DFT results

Calculations on FePd in Pm-3m (at 3 GPa) with r²SCAN (remark: not the ground state) yield a volume of 14 Å³/atom.
Calculations on Ti₄NbN₅ in R-3m (+1.6% uniaxial strain along [0001]) with GFN1-xTB (tight binding) yield a volume of 9 Å³/atom.
Calculations on Li₂CoCl₄ in Cmmm (+1.6% uniaxial strain along [100]) with r²SCAN yield a volume of 19 Å³/atom.
With MACE-MPA-0 (machine-learned potential), we obtain for Sc₂GeSiO₇ in Cm a volume of 12 Å³/atom.
Calculations on LiDyPd₄ in F-43m (-2.25% biaxial strain in the (001) plane) with GGA-PBEsol yield a volume of 17 Å³/atom.
Calculations on HfWO₅ in I4mm with LDA+U yield a volume of 19 Å³/atom.
With GGA-PBE, we obtain for Sr₂ZrRuO₆ in I4/m a volume of 13 Å³/atom.
With r²SCAN, we obtain for PdAu₃ in I4/mmm a volume of 17 Å³/atom.
With r²SCAN+rVV10, we obtain for zinc-blende CdSe in F-43m (+1% biaxial strain in the (001) plane) a volume of 29 Å³/atom. As measured, unstrained CdSe (P63mc) has a volume of 28.05 Å³/atom (diffraction).
With PET-OMAD-S (machine-learned potential), we obtain for Mg₂ZnO₃ in C2/m (-1% biaxial strain in the (010) plane) a volume of 9 Å³/atom.
Calculations on NbW in Pm-3m with r²SCAN yield a volume of 17 Å³/atom.
With rev-vdW-DF2, we obtain for GeBi₂Sb₂Te₇ in P3m1 (-1.6% biaxial strain in the (0001) plane) a volume of 32 Å³/atom.
With PET-MAD-S 1.6 (machine-learned potential), we obtain for PtNi₃GeSi₃ in Pm (+1.5% biaxial strain in the (010) plane) a volume of 13 Å³/atom.
Calculations on La₂NiTi₃O₁₀ in I-4m2 with GGA-PBEsol yield a volume of 12 Å³/atom.
With r²SCAN, we obtain for GaAl₂Sb₂As in P3m1 (+3% biaxial strain in the (10-10) plane) a volume of 28 Å³/atom.
Calculations on cooperite (platinum(II) sulfide) with r²SCAN yield a volume of 19 Å³/atom. Experiment gives PtS (P42/mmc) a volume of 18.36 Å³/atom (diffraction).
With rev-vdW-DF2, we obtain for TiSnP₂I₂ in Pm a volume of 28 Å³/atom.
Calculations on ZrS2 in I41/amd with GFN1-xTB (tight binding) (remark: doubtful: it relaxed to a cell whose proportions differ from the given one's by over 8%) yield a volume of 24 Å³/atom.
Calculations on KLiH₂O₂ in Pm with GGA-PBEsol yield a volume of 12 Å³/atom.
Calculations on β-NaS in P63/mmc (-0.5% uniaxial strain along [0001]) with GGA-PBE yield a volume of 23 Å³/atom. Experimentally, unstrained NaS (R-3m) has a volume of 26.23 Å³/atom (diffraction).
With GGA-PBEsol, we obtain for CoNi₃Al₄ in R-3m (-1.5% biaxial strain in the (0001) plane) a volume of 11 Å³/atom.
With GGA-PBE, we obtain for WMoAl₁₀ in P312 a volume of 15 Å³/atom.
With LDA, we obtain for lanthanum scandate in P3m1 a volume of 13 Å³/atom. In experiments on LaScO3 (Pnma), the volume is 13.31 Å³/atom (diffraction).
Calculations on SnGeSi₂O₈ in C2 (+1.5% biaxial strain in the (001) plane) with r²SCAN yield a volume of 16 Å³/atom.